First-principles data

Formula  Symmetry  System  Functional  Remark  Volume [Å³/atom]  expt.
BrF₃PdRb₂  Amm2  -  DFT-LDA  -  20  -
CaHfO₃  Cmcm  -  DFT (PBEsol)  -  12  -
ErIn₂N₆Sc₃  P3m1  -  DFT (r2SCAN)  -  12  -
CsKLi₂S₂  P4mm  -  DFT (r2SCAN)  -  24  -
AuIn₂IrMg₄  P6̄m2  -  SG4  -  20  -
BaO₂Zn  P3₁21  -  DFT (r2SCAN)  -  17  volume 16.84 Å³/atom (diffraction)
BaCaNi  P2₁/m  -1% uniaxial strain parallel to [100]  SevenNet-0 (machine-learned potential)  doubtful: it relaxed to a cell whose proportions differ from the given one's by over 8%  34  -
Pb4S2SeTe  P4mm  +4.5% uniaxial strain along [100]  MS-PBEl  -  31  -
CuMo₂NbRu₂  P4mm  -  BEEF-vdW  -  15  -
Bi₃KMg₄  P4/mmm  -  PET-MAD-S 1.6+D3(BJ) (machine-learned potential)  -  31  -
S  Cmme  pressure: 4 GPa  DFT-LDA  -  19  S (Fddd) at ambient pressure: volume 25.76 Å³/atom (298 K, diffraction)
HfO₈Si₂Ti  C222  -0.75% uniaxial strain parallel to [010]  r2SCAN+D3(BJ)-ATM  -  11  -
alpha-IrV  Cmmm  -0.5% uniaxial strain parallel to [100]  DFT (PBEsol)  -  13  unstrained IrV (Cmmm): volume 13.67 Å³/atom (diffraction)
GeSc₄Sn₃Ta₄  I4mm  -  hybrid DFT (HSE06)  -  21  -
Al₂Ba₃O₉Zr  P3̄m1  -  optB88-vdW  -  13  -
CsH₂KS₂  Pm  -2% isotropic strain within the (100) plane  DFT (r2SCAN)  -  27  -
AsSeCl  C2/m  at 3 GPa  PET-MAD-S 1.6+D3(BJ) (machine-learned potential)  -  22  -
Ta3Nb3As3SbP2  C2  -  DFT (r2SCAN)  -  18  -
AuBiS2  R-3m  -0.75% biaxial strain in the (0001) plane  PET-OMat-S (machine-learned potential)  -  29  -
EuGe2-type BaSi₂  -  -1.5% isotropic strain within the (0001) plane  DFT (PBEsol)  -  24  unstrained BaSi2 (P-3m1): volume 25.20 Å³/atom (diffraction)
PtZn3  P4/mmm  -  TPSS  -  14  -
CdGaInSe₂Te₂  C2  -  OFR2  -  30  -
AlCa₃Ga₂NbO₁₄Si₂  C2  -  DFT (r2SCAN)  -  12  -
antiperovskite CNi₃Zn  -  +1.6% isotropic strain within the (001) plane  DFT (PBEsol)  -  11  -
CaInOSr₂  P4/mmm  -  DFT (r2SCAN)  -  27  -
Al₆Sc₂Y  P6/mmm  -  DFT-LDA  -  18  -
CaCl₃Li  R3c  -  SevenNet-0 (machine-learned potential)  -  24  -
AuZn2Ge  P63/mmc  -  DFT (PBEsol)  -  17  -
AgLiTe  Cmme  -  rSCAN  -  27  -
AsGa₃InP₃  R3m  -  OFR2  -  22  -
As₂Ca₃PRbZn  Pmm2  -  r2SCANh  -  31  -
BaGa₂Pd₂Sc  P3̄m1  -  SCAN+rVV10  -  22  -